DFT results

PET-MAD-S 1.6 (machine-learned potential) predicts that AsGaInSb [Pm] has a volume of 28.6 Å³/atom. In the lab, BP (zinc blende, F-43m) shows a highest zone-centre phonon of 794 cm⁻¹ (300 K, Raman scattering). DFT-LDA predicts that BP [P-6m2] (remark: without LO-TO splitting) has a highest zone-center phonon of 992 cm-1. GGA-PBE gives PdRu [P4/mmm] (at the lattice parameters of NiRu) a density of states within about 0.2 eV of the Fermi level of 1.241 states/eV per atom, a mean Fermi velocity of 4.906 10⁵ m/s, a shear modulus (Hill average) of 200.5 GPa, a Young's modulus (Hill average) of 529.5 GPa, an elastic constant C11 of 733.3 GPa and an elastic constant C12 of 324.4 GPa. As measured, unstrained InS (Pnnm) has a volume of 23.29 Å³/atom (diffraction). PET-MAD-S 1.6 (machine-learned potential) gives InS [I4/mcm] (uniaxially strained by -0.75% along [110]) a volume of 25.5 Å³/atom. GGA-PBEsol gives BaCo2LaO6 [P4/mmm] (FM ordering) a formation energy of -2.07 eV/atom. GGA-PBE predicts that Cr2Ir15Mg8 [C2/m] has a largest spin moment on one atom of 3.290 μB. GGA-PBEsol predicts that Au2Ca3HgSr3Zn [Amm2] (biaxially strained by +1.2% in the (001) plane) has an energy relative to the unstrained cell of 1.544 meV/atom and a mean in-plane stress, positive in tension of 0.669 GPa. In experiments on La (Fm-3m), the density is 6.15 g/cm³ (fcc, 293 K) and a = 5.303 Å (β, fcc, above 310 C). GGA-PBEsol gives fcc La [Fm-3m] a density of 6.910 g/cm³, a mean distance to the nearest neighbour of 3.614 Å, a lattice constant a of 5.111 Å and a mean distance from the La site to its 12 nearest neighbours of 3.614 Å. RPBE gives C2Cd2Co3Ni3 [P-4m2] a volume of 11.6 Å³/atom. Experiment gives CFKO3Sr (P-6m2) a size of the birefringence of 0.1117 (at 532 nm, refractive indices measured at five wavelengths). GGA-PBE predicts that CFKO3Sr [P-6m2] has a lowest optical phonon at the zone centre (negative if imaginary) of 67.86 cm⁻¹, a mean electronic relative permittivity of 2.309, a long-wavelength refractive index (mean over directions) of 1.519 and a birefringence (extraordinary less ordinary index) of -0.118. PET-OMat-S (machine-learned potential) gives Sn2S3Se [Cm] (Cm order with 33% unlike pairs) (remark: doubtful: it includes the strain energy of another functional's geometry) a formation energy of -0.35 eV/atom. GGA-PBEsol gives GeO8Zr3 [I-42m] (biaxially strained by +2.4% in the (001) plane) a strain normal to the (001) plane of -1.521 %.